Zr<sub>4</sub>SrBa<sub>3</sub>O<sub>12</sub> (space group Pm, monoclinic)
functional: DFT-PBE
remark: doubtful
m<sub>h</sub>* (harmonic average over directions): 2.074 m0

LiGaS<sub>2</sub> (lithium gallium sulfide) (space group Pmn2<sub>1</sub>, orthorhombic), (100)-oriented surface, 5.7 Å film
functional: DFT-PBEsol
electron affinity χ: 3.9 eV

KO3Cl phase II (space group R3m)
functional: HSE06@PBE
theoretical minimum vertical band gap: 6.704 eV
expt.: KO3Cl (P21/m): band gap 8.0 eV (reflection and photoemission yield spectra)

TaGeSi (space group C2)
functional: PET-OMat-S (machine-learned potential)
E<sub>f</sub>: -0.3 eV per atom

CoAl (cobalt aluminide), (110) film, about 10 Å thick, with Ga for the outermost Al
functional: DFT-PBE
magnetic moment: 0.0 Bohr magnetons per atom

AlGa<sub>2</sub>As<sub>3</sub> (space group Imm2, orthorhombic), (100)-oriented surface, 8.1 Å film
functional: DFT-PBE
⟨d<sub>NN</sub>⟩: 2.471 Å
z<sub>max</sub> − z<sub>min</sub> of the slab's atomic positions: 6.625 Å
shortest interatomic distance: 2.449 Å

ZrHf<sub>2</sub>S<sub>6</sub>, neutral point defect V<sub>S</sub> (next to 2 Hf and 1 Zr) in a sheet, 27-atom cell
functional: DFT (LDA)
remark: doubtful
total magnetization of the cell: 0.243 μB
max. atomic spin moment m<sub>s</sub>: 0.021 μB

CdNiO2, sheet
functional: DFT-PBEsol
work function Φ: 4.7 eV

Al<sub>4</sub>AsSb<sub>3</sub> (space group Cm, monoclinic)
functional: DFT-PBEsol
remark: doubtful
total (electronic + ionic) dielectric constant: 13

ZrNI (zirconium nitride iodide) (space group R-3m, rhombohedral)
functional: PBE+D3(BJ)
m<sub>h</sub>* (harmonic average over directions): 0.637 m0

HfZrO<sub>4</sub> (HZO) (space group P2<sub>1</sub>/m, monoclinic)
functional: DFT-PBE
volume: 11 Å³ per atom

Mo<sub>3</sub>WSe<sub>8</sub> (space group Pmm2, orthorhombic), neutral point defect V<sub>Se</sub> (site 3 of 4), 24-atom cell, from the pure elements
functional: DFT (LDA)
remark: doubtful: it includes the strain energy of another functional's geometry
formation enthalpy: 3.2 eV

CoMn (space group P-6m2, hexagonal), (11-20)-oriented surface, 8.5 Å film
functional: DFT-PBEsol
remark: doubtful
⟨d<sub>NN</sub>⟩: 2.333 Å
z<sub>max</sub> − z<sub>min</sub> of the slab's atomic positions: 7.120 Å
shortest interatomic distance: 2.276 Å

Zr<sub>2</sub>O<sub>2</sub>STe (space group P2<sub>1</sub>, monoclinic)
functional: DFT (LDA)
unit cell dimension a: 5.810 Å
lattice parameter b: 5.790 Å
lattice parameter c: 5.845 Å
crystal density: 6.322 g/cm³
⟨d<sub>NN</sub>⟩: 2.283 Å
conventional unit cell angle β: 91.95 deg

lautite (CuAsS), neutral point defect As<sub>i</sub>, 24-atom cell
functional: r2SCAN+D3(BJ)
D(E) averaged from about 0.4 eV below to about 0.4 eV above E<sub>F</sub>: 0.132 states/eV per atom

Ga3As2P (space group I-4m2), (100) surface, 8.0 Å film
functional: DFT (LDA)
ionization potential (IP): 5.2 eV

Ta<sub>5</sub>B<sub>6</sub> (space group Cmmm, orthorhombic)
functional: DFT-PBEsol
D(E) averaged from about 0.4 eV below to about 0.4 eV above E<sub>F</sub>: 0.249 states/eV per atom

ZrPtSi2 (space group Pmc21), (010) surface, 6.9 Å film
functional: DFT (r2SCAN)
remark: doubtful: it includes the strain energy of another functional's geometry
surface energy σ: 2.4 J m-2

Sb4Se3S3 (space group P2/m), sheet, 2 layers
functional: optB88-vdW
ionization potential (IP): 5.8 eV

SnGeSe<sub>4</sub> (space group I-4, tetragonal), point defect Ga<sub>Sn</sub>, 1 in 5
functional: DFT-PBE
substitution energy: 0.3 eV

TlBiTe<sub>2</sub> (thallium bismuth telluride) (space group R-3m, rhombohedral), (10-10)-oriented surface, 6.6 Å film
functional: DFT-PBE
ionization potential (IP): 4.4 eV

NbS<sub>2</sub>I<sub>2</sub>, point defect Te<sub>I</sub> in a sheet, 8.33% Te
functional: DFT-PBEsol
total magnetization of the cell: 1 μB
max. atomic spin moment m<sub>s</sub>: 0.300 μB

FeB-type lanthanum monosilicide, (010)-oriented surface, 6.0 Å film
functional: DFT-PBE
surface energy σ: 0.9 J m-2

Zn<sub>2</sub>AuNi<sub>2</sub>Ti (space group P4mm, tetragonal), (110)-oriented surface, 4.2 Å film
functional: revPBE
work function Φ: 3.7 eV